Calculated properties

1. defect chalcopyrite cadmium gallium sulfide: vdW-DF2 computed direct band gap 1.64 eV [observed: smallest direct gap = 3.25 eV (thiogallate, 300 K, forbidden transition, optical)]
2. rock-salt LaN in Fm-3m: HSE06+D3 computed direct band gap 0.52 eV
3. double perovskite cesium sodium iron chloride in Fm-3m: PBE0 computed direct band gap 3.91 eV [observed: band gap = 2.48 eV (cubic ordered double perovskite, single crystal, 90 K, optical absorption)]
4. Li3N in P6/mmm, on the r2SCAN structure: DFT-HSE06 computed direct band gap 2.23 eV